Formula & Space group & System & Theory & Remark & Mean atomic volume [Å³ per atom] & measured \\
\hline
AgCuBr$_2$ & P3m1, no. 156 & - & SevenNet-l3i5+D3(BJ) (machine-learned potential) & - & 25.5 & - \\
sulphur (S) & Pm$\bar{3}$m, no. 221 & ε_[111] = +0.5%, uniaxial & vdW-DF-C09 & doubtful: the k-mesh, or the interpolation on it, may be too coarse & 16.9 & unstrained S (Fddd): volume = 25.32 Å³/atom (diffraction) \\
In$_3$AsSb$_2$ & P3m1, no. 156 & - & DFT (PBE) & - & 34.7 & - \\
ordered MoSe$_{0.75}$Te$_{1.25}$ & Pm, no. 6 & -1% isotropic strain within the (001) plane & PBE+D3(BJ) & - & 22.7 & - \\
SrYCo$_4$C$_4$ & F222, no. 22 & - & DFT (PBEsol) & - & 11.2 & - \\
NbWS$_4$ & P$\bar{3}$m1, no. 164 & - & DFT-LDA & - & 17.6 & - \\
Sc$_2$GaN$_3$ & C2/m, no. 12 & - & DFT (PBE) & - & 11.0 & - \\
W3MoGe3Si5 & P4mm & +2.4% biaxial strain in the (001) plane & DFT (PBEsol) & - & 14.5 & - \\
ordered Zr$_{0.25}$Ti$_{0.75}$N & Pm$\bar{3}$m, no. 221 & ε_[001] = -2%, uniaxial & GFN1-xTB (tight binding) & - & 9.3 & - \\
CuInSe2 & P-4m2 & -1% biaxial strain in the (001) plane & rSCAN & - & 24.4 & unstrained CuInSe2 (I-42d): volume = 24.29 Å³/atom (diffraction) \\
Ni$_5$AuZn$_6$ & Pmmm, no. 47 & - & PET-OMat-S (machine-learned potential) & - & 12.7 & - \\
Zn$_3$CrAlO$_6$ & R3m, no. 160 & - & PBE+U & - & 11.2 & - \\
PbCd$_5$S$_3$Se$_3$ & Cm, no. 8 & - & DFT (PBEsol) & - & 27.7 & - \\
ordered Ga$_{0.5}$Al$_{0.5}$N & P3m1, no. 156 & ordered, space group P3m1, 33% unlike pairs & PET-OMat-S (machine-learned potential) & - & 11.2 & - \\
CuCdVF$_6$ & P$\bar{3}$1c, no. 163 & - & PBE+U & - & 13.9 & - \\
AlBNP & R3m, no. 160 & - & PBE+D3 & - & 11.5 & - \\
niobium arsenide (NbAs) & I4$_1$md, no. 109 & - & PET-OMat-S (machine-learned potential) & - & 17.9 & volume = 17.39 Å³/atom (diffraction) \\
PtAg$_5$ & P$\bar{3}$m1, no. 164 & - & DFT (PBEsol) & - & 16.2 & - \\
SrAu$_5$ & P6/mmm, no. 191 & ε_[0001] = +1.5%, uniaxial & DFT-LDA & - & 20.6 & unstrained SrAu5 (P6/mmm): volume = 21.10 Å³/atom (diffraction) \\
Ti$_2$NbCo$_4$Al$_5$ & Pm, no. 6 & -0.75% isotropic strain within the (100) plane & MACE-MPA-0 (machine-learned potential) & - & 13.6 & - \\
Pb$_2$SnZn$_2$S$_5$ & R3m, no. 160 & - & DFT (PBEsol) & - & 21.2 & - \\
ordered Hf$_{0.25}$Ti$_{0.75}$Si & Pm, no. 6 & -2% isotropic strain within the (001) plane & SevenNet-0 (machine-learned potential) & - & 15.3 & - \\
wurtzite AlSb & P63mc & +2.4% biaxial strain in the (0001) plane & MACE-MPA-0 (machine-learned potential) & - & 30.9 & unstrained AlSb (F-43m): volume = 28.86 Å³/atom (diffraction) \\
BaSr2Nb3O9 & P4/mmm & - & SevenNet-0 (machine-learned potential) & - & 13.9 & - \\